Calculations on cubic Ca₂ReMnH₆ (calcium rhenium manganese hydride) in Fm3̄m, no. 225 with DFT-r2SCAN yield a heat of formation of -0.32 eV per atom. Calculations on hexagonal Na₅AuSb₂ (sodium gold antimonide) in P6₃/mmc, no. 194 (NM calculation) with DFT-r2SCAN yield a theoretical minimum direct band gap of 0.77 eV. With r2SCAN+U+rVV10, we obtain for monoclinic VReBr₂Cl₄ in C2, no. 5 a cell volume per atom of 24.6 Å^3/atom. With DFT-r2SCAN, we obtain for monoclinic Rb₂Na₃TlO₄ (rubidium sodium thallium oxide) in P2₁/m, no. 11 a mass per unit volume of 4.76 g/cm3, a decomposition energy ΔEd (compound minus competing phases) of 6 meV/atom and a cohesive energy of the solid of 3.12 eV per atom. With DFT-PBE, we obtain for half-Heusler TiFeSb a theoretical band gap Eg of 0.00 eV. With DFT-PBE, we obtain for orthorhombic Ba₂YInSe₅ (barium yttrium indium selenide) in Cmc2₁, no. 36 a net magnetization of 0.00 μ_B/atom. With DFT-HSE06, we obtain for rhombohedral NH₄I₇ in R3m, no. 160 a theoretical minimum direct band gap of 2.65 eV. Calculations on tetragonal BiTe₂O₅Cl in P4/mmm, no. 123 with r2SCAN+rVV10 yield a cell volume per atom of 14.5 Å^3/atom. With DFT-HSE06, we obtain for K2Si4S9 in P1 a theoretical minimum direct band gap of 3.64 eV. Measurements on UAsS (P4/nmm) find an ordered moment of 1.2 μB (ZrSiS type, for U) and a saturation moment per atom of 0.39 μB (4.2 K, spontaneous moment from easy-axis magnetisation). With DFT-PBE, we obtain for tetragonal UAsS in P4/nmm, no. 129 a maximum on-site magnetic moment of 2.05 μB, a saturation magnetic polarisation Js of 0.46 T, a magnitude of the spin polarization at the Fermi level of 88 % and an energetic preference for ferromagnetism over the lowest-lying alternative ordering of 6 meV per magnetic atom. Calculations on monoclinic TlAlTe₂ (thallium aluminum telluride) in C2/m, no. 12 with r2SCAN+rVV10 yield a mass per unit volume of 6.08 g/cm3, a decomposition energy ΔEd (compound minus competing phases) of 70 meV/atom and a cohesive energy of the solid of 3.26 eV per atom. Calculations on rhombohedral La₃CuMn₄O₁₂ (lanthanum copper manganese oxide) in R32, no. 155 with r2SCAN+U yield a net magnetization of 0.70 μ_B/atom.